Simulation summary

Compound; Space group; System; Method; Remark; Result; observed
monoclinic ordered Mg0.5Cd0.5Te0.5S0.5; Cm; -; PBE; -; "mean distance from S to its 4 nearest neighbours 2.545 Å; mean distance from Te to its 4 nearest neighbours 2.825 Å"; -
fluorite-type PtAl2; Fm-3m; (111) surface, 6.8 Å film; revPBE; -; work function 3.89 eV; -
Al5P2As3; R3m; -; HSE06; -; calculated band gap 2.01 eV; -
rhombohedral ordered LiTa0.5Nb0.5S3; R3; -; HSE06@PBE; -; calculated band gap 1.77 eV; -
CsCl-type LiHg; Pm-3m; Au substituting for Hg, 1 in 16; optB88-vdW; doubtful; substitution energy -0.45 eV; -
AgCuS; Cmcm; (010) surface, 3.4 Å film; PBE; -; "mean distance to the nearest neighbour 2.234 Å; distance between the film's outermost nuclei 2.442 Å; shortest distance between two atoms 2.130 Å"; -
In2AlP3; P3m1; neutral F interstitial, 24-atom cell; PBE; -; "calculated widest gap near the Fermi level 1.073 eV; calculated gap between filled and empty levels 0.000 eV"; -
orthorhombic Mo3NbSe8; Pmm2; neutral V(Mo) center (site 3 of 3), cell size N_atoms = 24; r²SCAN+D3(BJ); -; density of states within about 0.4 eV of the Fermi level 0.588 states/eV per atom; -
orthorhombic ordered InAs0.5Sb0.5(100) slab; Pmn21; slab thickness = 6.8 Å; PBE+D4; -; ionization potential 4.69 eV; -
orthorhombic GeO4Ti(010) slab; Cmmm; slab thickness = 9.8 Å; PET-OMAD-S (machine-learned potential); -; surface energy 1.17 J/m²; -
tetragonal Al4CuRu; I422; -; PBEsol; -; density of states within about 0.4 eV of the Fermi level 0.486 states/eV per atom; -
TiSi2-type Ge2Ti(010) slab; -; slab thickness = 10.8 Å; PBE; -; surface energy 1.28 J/m²; -
monoclinic As6B5Ga; Cm; neutral V(B) center (site 3 of 5), 36-atom cell, μi = μi(pure element); MACE-MPA-0 (machine-learned potential); -; formation energy 0.45 eV; -
monoclinic ordered W0.25Mo0.75STe; Pm; -; PBE+D3(BJ); doubtful: the average over energy may be far from the value at the Fermi level itself, and can even change the other way; density of states within about 0.4 eV of the Fermi level 0.354 states/eV per atom; -
TiMo3N4; P63/mmc; -; r2SCAN; -; density of states within about 0.4 eV of the Fermi level 0.444 states/eV per atom; -
monoclinic CoF4Li(010) slab; P21/c; slab thickness = 4.8 Å; PBE; not the ground state; surface energy 0.29 J/m²; -
NiY; -; thin (001)-oriented layer, roughly 11 Å in thickness, outermost Ni sites occupied by Cr; PBE; -; net magnetic moment 0.52 μB per atom; -
cubic C3GePb4; P-43m; -; PBE; -; "lattice constant a 5.650 Å; density 8.633 g/cm³; mean distance to the nearest neighbour 2.422 Å; mean distance from Ge to its 4 nearest neighbours 2.624 Å"; -
monoclinic Ga3PSb2; Cm; -; PET-MAD-S 1.6 (machine-learned potential); -; volume 25.7 Å³ per atom; -
In2Ga2S2TeSe; P31m; -; PET-OMat-S+D3(BJ) (machine-learned potential); -; "shear modulus (Hill average) 14.29 GPa; Young's modulus (Hill average) 36.60 GPa; highest zone-centre vibration of the computed cell 304.8 cm⁻¹; energy of mixing from InGaSSe and InGaSTe in the P-6m2 structure -0.638 meV/atom"; -
rocksalt BaS(110) slab; -; slab thickness = 13.7 Å; PBEsol; -; surface energy 0.71 J/m²; -
β-MnO2; P42/mnm; neutral F(i) center, cell size N_atoms = 24; PBEsol; -; largest shift of a host atom 0.369 Å; -
orthorhombic BrH2LiO; Cmcm; -; SevenNet-0 (machine-learned potential); -; volume 13.1 Å³ per atom; volume 12.80 Å³/atom (diffraction)
Y2O3; R-3c; neutral Li interstitial, 30-atom cell; LDA; -; "net spin moment of the cell 1 μB; largest spin moment on one atom 0.069 μB"; -